In the lab, SrGa2S4 (Fddd) shows a = 12.222, b = 20.501, c = 20.843 Å (orthorhombic layered, single crystal, 293 K, Fddd setting, single-crystal XRD, on the paper's own axes). At the HSE06+D3 level, SrGa$_{2}$S$_{4}$ (Fddd, no. 70) shows a unit cell dimension a of 12.101 Å, a unit cell dimension b of 20.280 Å and a cell length c of 20.533 Å.